## LaSbS3 [P21/c]
r2SCAN+rVV10 results
theoretical VBM–CBM gap: 1.81 eV

## RhTiAs [Pnma], (112) facet
DFT-r2SCAN results
work function Φ: 4.44 eV

## Co₄Sc₄Ge₇ [I4/mmm], (100) facet
DFT-r2SCAN results
surface formation energy: 1.49 J/m^2

## BeGeAs₂ [I4̄2d]
G0W0 with spin-orbit coupling results
theoretical VBM–CBM gap: 1.43 eV

## CuAlSeS [Cc], (20-1) surface
DFT-r2SCAN results
surface formation energy: 0.55 J/m^2

## ScRu4Ga3 [Im-3m]
DFT-r2SCAN results
enthalpy of formation: -0.45 eV atom⁻¹

## LiNbO3-type lithium tantalate
DFT-r2SCAN results
electronic contribution to the dielectric constant: 4.62
frequency of the lowest-lying optic mode at the zone centre: 145 cm⁻¹
maximum phonon frequency ω_max at Γ (with NAC): 917 cm⁻¹
experiment: electronic permittivity 4.527 (single crystal, along c, 300 K, polarized infrared reflectivity)

## langasite-type SnGa₅La₃O₁₄
r2SCANh results
volume per atom: 13.2 Å3/atom
experiment: volume 13.19 Å³/atom (diffraction)

## In₂TeS₂ [Cc]
DFT-HSE06 results
theoretical smallest valence-to-conduction band separation at the same k-point: 1.00 eV

## Ba2Cd6Sn3 [P-62m]
DFT-r2SCAN results
unscreened plasma frequency ω_p from the r²SCAN functional: 2.56 eV
r2SCAN resistivity of a square wire of width 8 nm at 300 K: 85.2 micro-ohm cm
phonon-limited resistivity at 77 K from the Ziman formula (r2SCAN): 25.84 micro-ohm cm
Drude transport lifetime τ_tr at T = 300 K: 6.7 fs
temperature coefficient of the phonon-limited resistivity at 300 K in r2SCAN: 0.339 % per K
resistivity anisotropy ρ_max/ρ_min (r2SCAN): 2.47

## lithium molybdate [R3̄]
DFT-r2SCAN results
bulk modulus: 47 GPa

## Ga₂CuAsTe₂ [I4̄m2]
DFT-HSE06 results
volume per atom: 26.0 Å3/atom